Computed values

compound; space group; method; remark; result; experiment
HfIr2B2; I4/mmm; LDA; -; V/N 12.0 Å³/atom; -
wolframite indium tantalate; P2/c; PBEsol; -; V/N 12.1 Å³/atom; volume = 11.98 Å³/atom (diffraction)
Na2ZrO3; Cmmm; HSE06; -; calculated direct gap E_g,dir 5.284 eV; -
Ag2 Pb1 Te4 Zn1; I4̄; PBEsol; without LO-TO splitting; ω_max(Γ) 174 cm-1; -